Calculated properties

Calculations on Al3AsSb2 (space group P3m1, No. 156) (at 2 GPa) with GGA-PBEsol yield a calculated band gap Eg of 0.51 eV.
Calculations on Mg6Pd2Ga (space group P-3m1, No. 164) with HISS yield a calculated band gap Eg of 0.00 eV.
With HISS, we obtain for Ag2CdVTe4 (space group I-42m) (remark: doubtful: it relaxed to a cell whose proportions differ from the given one's by over 8%) a calculated band gap Eg of 0.00 eV.
With HSE, we obtain for BaMg2O3 (space group Immm, No. 71) (at 2 GPa) a calculated band gap Eg of 4.74 eV.
Calculations on NaScAg2Cl6 (space group R3, No. 146) (-0.75% biaxial strain in the (0001) plane) with HSE yield a calculated band gap Eg of 4.34 eV.
When unstrained SnS2 (berndtite, P-3m1) is measured, the band gap is 2.1 eV. Calculations on stannic sulfide (space group I4/mcm, No. 140) (on the lattice of PbS2) with HSE yield a calculated band gap Eg of 0.00 eV.
With GGA-PBEsol, we obtain for PdPtNi2 (space group P4/mmm) a calculated band gap Eg of 0.00 eV.
Calculations on B2NP (space group P3m1, No. 156) (at 16 GPa) with HSE yield a calculated band gap Eg of 0.59 eV.
Calculations on Li2GaBS4 (space group I-4) (on the lattice of Li2ScBS4) with mBJ yield a calculated band gap Eg of 4.36 eV.
With r2SCAN+rVV10, we obtain for BaSrAu2Ga2Sn4 (space group Amm2, No. 38) a calculated band gap Eg of 0.00 eV.
When unstrained CdSiAs2 (chalcopyrite, I-42d) is measured, the band gap is 1.55 eV (298 K, direct). Calculations on chalcopyrite cadmium silicon diarsenide (+2% biaxial strain in the (100) plane, other dimensions held) with HISS yield a calculated band gap Eg of 1.67 eV.
Calculations on AgCu2SiS4 (space group I-42m, No. 121) with HSE yield a calculated band gap Eg of 0.00 eV.
With HSE, we obtain for TiTa5C6 (space group P-3m1, No. 164) a calculated band gap Eg of 0.00 eV.
Calculations on Sb3AlNAs3 (space group Cm, No. 8) with r²SCAN (remark: doubtful: it relaxed to a cell whose proportions differ from the given one's by over 8%) yield a calculated band gap Eg of 0.41 eV.
With MN12-SX, we obtain for Al2B4N3P3 (space group C222, No. 21) (+3% uniaxial strain along [100]) a calculated band gap Eg of 1.05 eV.
Calculations on HfTiPd (space group P4/nmm, No. 129) (on the lattice of HfTiCu) with r2SCAN+SOC yield a calculated band gap Eg of 0.00 eV.
Calculations on LaAlSeS (space group Pm, No. 6) with DD-r2SCANH yield a calculated band gap Eg of 0.86 eV.
Experiment gives ZnTe (F-43m) a band gap of 2.26 eV (298 K). Calculations on zinc telluride (space group P63mc, No. 186) with DD-r2SCANH yield a calculated band gap Eg of 2.52 eV.
Measurements on Cu2ZnSnSe4 (I-4) find a band gap of 1.0 eV. Calculations on kesterite copper zinc tin selenide (space group I-4, No. 82) with HISS yield a calculated band gap Eg of 1.42 eV.
With r²SCAN, we obtain for Hf2N2Te (space group Immm) a calculated band gap Eg of 1.07 eV.
Calculations on Al2BPAs2 (space group P3m1) (-1% biaxial strain in the (0001) plane) with HSE yield a calculated band gap Eg of 1.19 eV.
Calculations on Mg2AgInSe4 (space group I-42m) with M06-SX yield a calculated band gap Eg of 2.38 eV.
With HSE06+D3, we obtain for ZrCl4 (space group I-42m) a calculated band gap Eg of 5.82 eV.
Calculations on KLi2SbS4 (space group I-42m) with mBEEF yield a calculated band gap Eg of 2.83 eV.
Calculations on Sc3GaSi2 (space group Immm, No. 71) with optB86b-vdW yield a calculated band gap Eg of 0.00 eV.
With HSE, we obtain for CaY2O4 (space group Cmcm, No. 63) a calculated band gap Eg of 4.68 eV.
Calculations on Cu8Ge (space group I4/mmm, No. 139) with HSE yield a calculated band gap Eg of 0.00 eV.
With HSEsol, we obtain for MgLuCuP2 (space group P3m1, No. 156) a calculated band gap Eg of 0.57 eV.
Calculations on Be2ZnHgS4 (space group P-42m, No. 111) (+1% biaxial strain in the (001) plane) with HSE yield a calculated band gap Eg of 2.98 eV.
With PBEsol+D3(BJ), we obtain for Rb2SeBr4 (space group I4/mmm, No. 139) (+2% biaxial strain in the (110) plane, other dimensions held) a calculated band gap Eg of 1.69 eV.
With mTASK, we obtain for SnF2 (space group C2/m) a calculated band gap Eg of 3.27 eV.
Experimentally, unstrained WS2 (P63/mmc) has a band gap of 1.4 eV (bulk, indirect). With HSE06+D3(BJ), we obtain for tungstenite (tungsten(IV) sulfide) (space group P63/mmc, No. 194) (+2% biaxial strain in the (0001) plane) a calculated band gap Eg of 1.20 eV.